DFT results

| compound | space group | system | functional | remark | result | experiment |
|---|---|---|---|---|---|---|
| Rh-Cu-Al compound RhCu2Al | P4mm, no. 99 | - | DFT-r2SCAN | - | resistivity from phonons at 300 K (in the basal plane) 7.942 μΩ cm; resistivity from phonons at 300 K (along c) 16.95 μΩ cm; electron-phonon coupling constant λ 0.230; electrons' mean free path at 300 K 15.27 nm | - |
| BaSiF6 (barium hexafluorosilicate) | Fm-3m, no. 225 | - | DFT-r2SCAN | - | volume 19.6 Å³/atom | BaSiF6 (R-3m): volume = 13.08 Å³/atom (diffraction) |
| Hf-Au compound HfAu4 | I4/m, no. 87 | uniaxial [001] strain of +1% | DFT-r2SCAN | without LO-TO splitting | top optical phonon 137 cm-1 | - |
| indium gallium vanadium oxide (InGaV2O8) | C2/m, no. 12 | - | DFT-PBEsol | - | static permittivity 10.1 | - |
| zirconium zinc germanide (ZrZnGe2) | P4/nmm, no. 129 | - | DFT-HSE06 | - | shear modulus (Hill average) 71.24 GPa; Young's modulus (Hill average) 176.4 GPa; elastic constant C11 207.8 GPa; elastic constant C12 72.53 GPa; elastic constant C13 75.75 GPa; elastic constant C33 155.5 GPa | - |
| Ti-Nb-Ni-Ru compound Ti2Nb4Ni5Ru | I4mm, no. 107 | - | PET-OMat-S (machine-learned potential) | - | shear modulus (Hill average) 45.47 GPa; Young's modulus (Hill average) 125.7 GPa; highest zone-centre vibration of the computed cell 321.2 cm⁻¹; Poisson's ratio (Hill average) 0.382; longitudinal speed of sound in a polycrystal 5.359 km/s; transverse speed of sound in a polycrystal 2.341 km/s | - |
| lithium magnesium zinc arsenide (Li4MgZn3As4) | P-43m, no. 215 | - | SCAN | - | hole mass (harmonic mean over directions) 0.194 m_e; energy of mixing from LiMgAs and LiZnAs in the F-43m structure 13.86 meV/atom | - |
| silver chromium bismuth chloride (AgCr2BiCl8) | I422, no. 97 | - | EV93 | not the ground state | largest spin moment on one atom 3.682 μB | - |
| barium strontium mercury phosphide (BaSrHgP2) | Cmc2_1, no. 36 | - | DFT-r2SCAN | - | hole mass (harmonic mean over directions) 0.298 m_e | - |
| Cs2CaMgAs2 | P-4m2 | - | DFT-HSE06 | - | lowest optical phonon at the zone centre (negative if imaginary) 51.75 cm⁻¹ | - |
| Rb2HfBr6 | I4/m | - | DFT-PBEsol | - | lowest optical phonon at the zone centre (negative if imaginary) 14.76 cm⁻¹; mean electronic relative permittivity 3.509; long-wavelength refractive index (mean over directions) 1.873; birefringence (extraordinary less ordinary index) -0.003 | - |
| GeSi5 | I-4m2, no. 119 | uniaxial [110] strain of -1% | HSE12s | - | computed band gap 0.94 eV | - |
| magnesium zinc yttrium oxide (MgZnY4O8) | F-43m, no. 216 | - | DFT-r2SCAN | - | static permittivity 14.3 | - |
| Mg-Nb-Ir compound MgNb2Ir3 | P4/mmm, no. 123 | - | DFT-PBEsol | - | lowest optical phonon at the zone centre (negative if imaginary) 76.01 cm⁻¹ | - |
| chalcopyrite magnesium silicon arsenide | I-42d, no. 122 | (001) biaxial strain, ε = +1.5% | DFT-r2SCAN | - | lowest optical phonon at the zone centre (negative if imaginary) 87.89 cm⁻¹ | - |
| ZnSiSe3 | R-3, no. 148 | - | DFT-HSE06 | - | bulk modulus 29 GPa | - |